{"compound": "PbMg2Cl6", "space_group": "P-31m", "system": "+3.38% shear strain between [1-100] and [11-20]", "method": "r2SCAN", "photon energy at which the absorption coefficient reaches 10 μm⁻¹ [eV]": 4.803, "reflectance at 589 nm [%]": 10.02, "real refractive index (589 nm)": 1.927, "extinction coefficient κ (λ = 589 nm)": 0.000, "real refractive index (193 nm)": 1.707, "extinction coefficient κ (λ = 193 nm)": 1.304}
{"compound": "ordered MnSe0.5Te0.5", "space_group": "Pmmn", "system": "+1% biaxial strain in the (001) plane", "experiment": "MnSe0.5Te0.5 (alloy, P63mc): band gap 2.7 eV (film, UV-visible optical transmission)", "method": "PBEsol+DMFT", "remark": "not the ground state", "computed energy band gap [eV]": 0.5}
{"compound": "SnTa2S4Se2", "space_group": "P3m1", "system": "+2.4% biaxial strain in the (0001) plane", "method": "r²SCAN+D3(BJ)", "relative change in the (0001) interplanar spacing [%]": -0.584}
{"compound": "BaPtIrSi2", "space_group": "I-4m2", "method": "r2SCAN", "lattice parameter along the a axis [angstrom]": 4.044, "c-axis lattice parameter [angstrom]": 12.96, "crystallographic density Dx [g/cm3]": 9.103, "average distance from each atom to its closest neighbor [angstrom]": 2.612}
{"compound": "MgSn4PbSe6", "space_group": "P2/m", "method": "PET-OMat-S (machine-learned potential)", "B0 [GPa]": 48}
{"compound": "NbLiTe2", "space_group": "P63/mmc", "method": "mTASK", "me* [mₑ]": 0.48}
{"compound": "GeC", "space_group": "P3m1", "system": "at 20 GPa", "method": "GFN1-xTB (tight binding)", "computed energy band gap [eV]": 4.2}
{"compound": "copper(I) tetracyanoborate", "space_group": "P-43m", "method": "PBEsol", "B0 [GPa]": 72}
{"compound": "Au3Cu5Co2Fe2", "space_group": "Cm", "system": "-1.5% biaxial strain in the (001) plane", "method": "PBEsol+DMFT", "computed energy band gap [eV]": 0.0}
{"compound": "AlNi7Ge2", "space_group": "I4/mmm", "method": "PBEsol", "electronic DOS in a window of about ±0.2 eV centered on the Fermi energy [states/eV per atom]": 0.457}
{"compound": "C4H5IN2O", "space_group": "P-1", "system": "-4.5% biaxial strain in the (010) plane, other dimensions held", "method": "HSE06+D3", "computed direct gap Eg,dir [eV]": 4.898, "E_strained − E_unstrained [meV per atom]": 6.470, "mean in-plane stress σ∥ (positive = tensile) [GPa]": -1.805}
{"compound": "CrS", "space_group": "P63/mmc", "system": "+2.4% biaxial strain in the (0001) plane", "experiment": "unstrained CrS (monoclinic, C2/c): ordered moment 3.4 μB (for Cr, neutron diffraction)", "method": "PBEsol", "electronic DOS in a window of about ±0.2 eV centered on the Fermi energy [states/eV per atom]": 0.771, "mean Fermi speed [10⁵ m/s]": 2.881, "maximum local spin moment [μB]": 2.424, "E_MCA (positive: easy axis, negative: easy plane) [meV per atom]": -0.024, "MCA energy density (+ easy axis, − easy plane) [MJ/m³]": -0.283, "element-resolved orbital moment for the most magnetic element [μB]": -0.017}
{"compound": "HfAg2Se3", "space_group": "Cmc21", "method": "MACE-MPA-0 (machine-learned potential)", "volume per atom [Å³ per atom]": 29}
{"compound": "Bi2NiZr6", "space_group": "P-62m", "method": "HISS", "electronic DOS in a window of about ±0.2 eV centered on the Fermi energy [states/eV per atom]": 0.498}
{"compound": "Ag4Cu", "space_group": "Immm", "method": "PBEsol", "volume per atom [Å³ per atom]": 16}
{"compound": "double perovskite Sr2AlTaO6", "space_group": "Fm-3m", "system": "-2% uniaxial strain along [110]", "method": "LDA", "computed energy band gap [eV]": 3.4}
{"compound": "LaRu3Ni2", "space_group": "P6/mmm", "method": "RPA@r²SCAN", "formation enthalpy [eV atom⁻¹]": 0.0}
{"compound": "NbGe2O6", "space_group": "P-31m", "method": "PBEsol", "volume per atom [Å³ per atom]": 10}
{"compound": "CdBi2", "space_group": "P-3m1", "method": "vdW-DF2", "remark": "without LO-TO splitting", "ω_max(Γ) [cm⁻¹]": 83}
{"compound": "SnIn3Ni12", "space_group": "P4/mmm", "method": "vdW-DF2", "magnetic moment [μB/atom]": 0.0}
{"compound": "ordered Ba0.5Sr0.5TiO3", "space_group": "R3m", "method": "SevenNet-0 (machine-learned potential)", "volume per atom [Å³ per atom]": 13}
{"compound": "Pt12WMg3", "space_group": "P4/mmm", "method": "HSE06", "computed energy band gap [eV]": 0.0}
{"compound": "Co3Ni", "space_group": "R-3m", "system": "-3% biaxial strain in the (0001) plane", "method": "MACE-MPA-0 (machine-learned potential)", "volume per atom [Å³ per atom]": 10}
{"compound": "CrAu3", "space_group": "Pm-3m", "method": "LDA", "softest optical mode frequency at q = 0 (negative if unstable) [cm⁻¹]": 88.31}
{"compound": "Mo2V7", "space_group": "C2/m", "system": "at 4 GPa", "method": "PBEsol", "electronic DOS in a window of about ±0.2 eV centered on the Fermi energy [states/eV per atom]": 1.302}
{"compound": "Ag3AuBa2Ge4", "space_group": "P-4m2", "method": "AM05", "electronic DOS in a window of about ±0.2 eV centered on the Fermi energy [states/eV per atom]": 0.483}
{"compound": "Ga2In4Sb3As3", "space_group": "P-4m2", "method": "PBEsol", "remark": "without LO-TO splitting", "ω_max(Γ) [cm⁻¹]": 230}
{"compound": "Co3RhN", "space_group": "Pm-3m", "method": "r2SCAN", "elastic stiffness coefficient c44 [GPa]": 101.4, "maximum local spin moment [μB]": 1.835, "Poisson's ratio (Voigt–Reuss–Hill average)": 0.308, "longitudinal sound velocity vl (polycrystalline) [km s⁻¹]": 6.509, "transverse sound velocity vt of the polycrystalline aggregate [km s⁻¹]": 3.427, "θD^el [K]": 518.0}
{"compound": "Li2Ba2AsBi", "space_group": "Amm2", "method": "PBEsol", "formation enthalpy [eV atom⁻¹]": -0.9}
{"compound": "InLaSrO4", "space_group": "I4mm", "method": "r2SCAN", "remark": "without LO-TO splitting", "ω_max(Γ) [cm⁻¹]": 709}
{"compound": "Hg4ZnMg2Te7", "space_group": "R3m", "method": "PBEsol", "volume per atom [Å³ per atom]": 33}
{"compound": "In3Ag7", "space_group": "C2/m", "method": "vdW-DF2", "remark": "doubtful", "electronic DOS in a window of about ±0.2 eV centered on the Fermi energy [states/eV per atom]": 0.278}